Computed values

compound & symmetry & system & method & remark & result & lab value \\
\hline
Ir3Au5 & P4/mmm & - & vdW-DF-C09 & - & D(E) averaged from about 0.2 eV below to about 0.2 eV above EF 1.264 states/eV per atom & - \\
MgHgTe2 & Pmn21 & -1.5% uniaxial strain along [010] & PBEsol+D3 & - & effective mass of electrons 0.08 m₀ & - \\
hexagonal PbCuNd & P6₃/mmc, hexagonal & - & SevenNet-0 (machine-learned potential) & not the ground state & ΔEf -0.39 eV/atom & - \\
trigonal CdB₂O₃F₂ & P31m, trigonal & - & SCAN+rVV10 & - & effective mass of electrons 0.54 m₀ & - \\
orthorhombic Pt₆MnLi₅ & Immm, orthorhombic & in the ferromagnetic phase & DFT-PBEsol & - & volume per atom 13.4 A^3/atom & - \\
monoclinic Co₄V₃TaGe₄ & Pm, monoclinic & - & MACE-MPA-0 (machine-learned potential) & - & volume per atom 13.3 A^3/atom & - \\
monoclinic RuV₁₀ & C2/m, monoclinic & - & DFT-r2SCAN & - & D_calc 6.984 g/cm^3; average nearest-neighbour interatomic distance 2.530 Å; a-axis lattice constant 12.22 Å; b 4.239 Å; length of lattice vector c 6.446 Å; ∠(a, c) of the conventional cell 119.6 deg & - \\
monoclinic GaCoPt & C2/m, monoclinic & - & TM & - & D(E) averaged from about 0.2 eV below to about 0.2 eV above EF 0.581 states/eV per atom; spin polarization near EF -47.60 %; largest on-site spin moment 1.545 Bohr magnetons & - \\
orthorhombic AgC₂N₃ & Pnma, orthorhombic & - & DFT-r2SCAN & - & hole conductivity effective mass (directional harmonic mean) 1.226 m₀ & - \\
orthorhombic Zn₂CaO₃ & Pmmn, orthorhombic & - & PET-OMat-S (machine-learned potential) & - & θD from the mean sound velocity 462.9 K & - \\
rhombohedral CO₂ & R-3c, rhombohedral & at 4 gigapascals & r²SCAN+D3(BJ) & - & volume per atom 11.3 A^3/atom & CO2 (Pa-3) at ambient pressure: volume 14.82 Å³/atom (150 K, diffraction) \\
rhombohedral Rh₃Li₂NaS₆ & R-3, rhombohedral & - & DFT-PBEsol & - & calculated band-gap energy 0.85 eV & - \\
rhombohedral SnLa₂MgO₆ & R-3, rhombohedral & - & DFT-HSE06 & - & calculated band-gap energy 6.04 eV & - \\
orthorhombic Br₃F & Cmc2₁, orthorhombic & - & PET-MAD-S 1.6+D3(BJ) (machine-learned potential) & - & wavenumber of the lowest-lying optical phonon at the Brillouin zone centre (negative if imaginary) -25.34 cm-1 & - \\
tetragonal W₅Nb₄ & I4/mmm, tetragonal & - & DFT-HSE06 & - & D(E) averaged from about 0.2 eV below to about 0.2 eV above EF 0.510 states/eV per atom & - \\
tetragonal In₂AuPdZr₂Mg₂ & P-4m2, tetragonal & - & DFT-r2SCAN & - & volume per atom 19.8 A^3/atom & - \\